DFT results

NiTi7Si8 (space group Cm), under 8 GPa pressure by PBE => d_max from Si to its first coordination shell 2.751 Å, volume change -5.096 %
ZrHf3S8 (space group Amm2) by PBE (remark: doubtful: it includes the strain energy of another functional's geometry) => formation energy from the elements -1.37 eV per atom
Fe3B2O6 (space group Pnnm) by r2SCAN => total magnetic moment per atom 0.00 μB per atom
EuZn2PAs (space group P3m1) by revPBE (remark: doubtful) => electronic density of states near the Fermi level (within about 0.2 eV) 0.297 states/eV per atom, spin polarization near EF 87.07 %
Mg3P2 (space group Pn-3m), +0.75% biaxial strain in the (111) plane by PBE => mean atomic volume 22.1 Å³ per atom; vs measured: unstrained Mg3P2 (Pn-3m): volume 20.75 Å³/atom (diffraction)
Cu4RbS3 (space group P4/mmm) by PBEsol => electronic density of states near the Fermi level (within about 0.2 eV) 0.458 states/eV per atom
SnPb2S3 (space group Immm), +1.5% biaxial strain in the (001) plane by PBE => E_strained − E_unstrained 3.725 meV atom⁻¹, direction-averaged in-plane stress σip (positive for tension) 1.464 GPa
InYSc4N6 (space group C2/m) by PBE (remark: doubtful: it includes the strain energy of another functional's geometry) => formation energy from the elements -1.46 eV per atom
Cu3AsSe4 (space group I-42m), +3% uniaxial deformation along [100], cell otherwise fixed by r2SCAN => electronic density of states near the Fermi level (within about 0.2 eV) 0.293 states/eV per atom, E_strained − E_unstrained 5.048 meV atom⁻¹, uniaxial tensile stress (negative in compression) 2.595 GPa
NbCuCs2Se4 (space group Fddd), +4.5% uniaxial deformation along [001], cell otherwise fixed by PBEsol => average nearest-neighbor distance ⟨dNN⟩ 2.727 Å, shortest bond length from Se to its first coordination sphere 2.412 Å, d_max from Se to its first coordination shell 2.427 Å
TaTiGe2 (space group Pmm2), ε_biax = +1.2% in the (001) plane by PBEsol => d_max from Ta to its first coordination shell 2.994 Å, relative change in the (001) interplanar spacing -1.415 %
PbSiSb2 (space group R3m) by PET-OMAD-S (machine-learned potential) => formation energy from the elements 0.34 eV per atom